PBEsol gives ErTi2Ga4 (I4/mmm) (+1.5% biaxial strain in the (001) plane, other dimensions held) a net magnetic moment μ of 0.37 Bohr magnetons per atom. As measured, unstrained ErTi2Ga4 (I4/mmm) has a saturation moment per atom of 1.286 μB (magnetisation).

LDA predicts that MnIrO4 (Pmc21) has a net magnetic moment μ of 0.39 Bohr magnetons per atom.

SOGGA predicts that TiF₃ (#221) has a net magnetic moment μ of 0.25 Bohr magnetons per atom.

LDA gives MnFeS₂ (#115) (-1% equibiaxial strain in (001)) (remark: not the ground state) a net magnetic moment μ of 0.09 Bohr magnetons per atom.

LDA predicts that CrSCl (P3m1) has a net magnetic moment μ of 1.00 Bohr magnetons per atom.

r2SCAN gives tetragonal ZnV₂O₄ (under biaxial strain of +3% in the (100) plane, other dimensions fixed) a net magnetic moment μ of 0.00 Bohr magnetons per atom.

WC predicts that Ba₃NiO₄ (#167) has a net magnetic moment μ of 0.25 Bohr magnetons per atom.

PBEsol predicts that FeNi₂Au (#166) has a net magnetic moment μ of 0.97 Bohr magnetons per atom.

HSE06 gives Li₂MnCl₄ (#121) a net magnetic moment μ of 0.71 Bohr magnetons per atom.

HSE06 predicts that WCo₃ (#187) has a net magnetic moment μ of 1.39 Bohr magnetons per atom.

r²SCAN+D3(BJ) predicts that Ti₃VS₃Se₅ (#156) (constrained to the Mo₃VS₃Se₅ lattice) has a net magnetic moment μ of 0.08 Bohr magnetons per atom.

SOGGA11 gives UMo₆S₈ (#148) (under biaxial strain of +3% in the (101̄0) plane, other dimensions fixed) a net magnetic moment μ of 0.13 Bohr magnetons per atom.

TM predicts that Pb₂RuTaO₆ (#123) (under 10 GPa pressure) has a net magnetic moment μ of 0.10 Bohr magnetons per atom.

HSE06 predicts that Cu₂MnSiSSe₃ (#8) has a net magnetic moment μ of 0.62 Bohr magnetons per atom.

rVV10 gives SnReS2Se2 (C2/m) (remark: doubtful: it relaxed to a cell whose proportions differ from the given one's by over 8%) a net magnetic moment μ of 0.20 Bohr magnetons per atom.

SCAN+rVV10 gives CaCoF₅ (#71) a net magnetic moment μ of 0.00 Bohr magnetons per atom.

r²SCAN+rVV10 gives CuNi₂In (#119) (constrained to the PtNi₂In lattice) a net magnetic moment μ of 0.00 Bohr magnetons per atom.

r2SCAN gives TaCoPd6 (P-6m2) (on the lattice of TaNbPd6) a net magnetic moment μ of 0.32 Bohr magnetons per atom.

r2SCAN gives RbMnCl₃ (#127) (up-up-down spin configuration) a net magnetic moment μ of 0.33 Bohr magnetons per atom.

SOGGA11 gives VP₂S₆ (#146) a net magnetic moment μ of 0.11 Bohr magnetons per atom.

AM05 gives CoNi (#221) a net magnetic moment μ of 1.14 Bohr magnetons per atom. Measurements on CoNi (alloy, Fm-3m) find a saturation moment per atom of 1.235 μB (magnetic induction).

HSE06 gives MgV₅O₁₂ (#5) (+2% [100] uniaxial strain) a net magnetic moment μ of 0.17 Bohr magnetons per atom.

PBEsol gives InVF₆ (#225) a net magnetic moment μ of 0.25 Bohr magnetons per atom.

HISS gives HfTiZr₄Ga₄ (#83) a net magnetic moment μ of 0.44 Bohr magnetons per atom.

SOGGA predicts that Co₁₀NiPtAl₄ (#44) (-4.5% uniaxial deformation along [100], cell otherwise fixed) has a net magnetic moment μ of 0.79 Bohr magnetons per atom.

HSE06 gives Mn₄FeAl₅ (#123) a net magnetic moment μ of 1.29 Bohr magnetons per atom.

vdW-DF-cx predicts that CoNi8CuSn2 (P3m1) has a net magnetic moment μ of 0.26 Bohr magnetons per atom.

PBEsol predicts that Tl₄MnSnF₁₂ (#166) (-1% equibiaxial strain in (0001)) has a net magnetic moment μ of 0.17 Bohr magnetons per atom.

mBEEF predicts that Fe₃CoPd₄ (#12) has a net magnetic moment μ of 1.60 Bohr magnetons per atom.

TASK predicts that MnFe₅PtCo (#38) (under 5 GPa pressure) has a net magnetic moment μ of 2.48 Bohr magnetons per atom.

r²SCAN+rVV10 predicts that Zr₂MnFeIr₂Al₂ (#115) has a net magnetic moment μ of 0.61 Bohr magnetons per atom.

PBEsol gives MnCo₃Ga₂ (#164) a net magnetic moment μ of 0.72 Bohr magnetons per atom.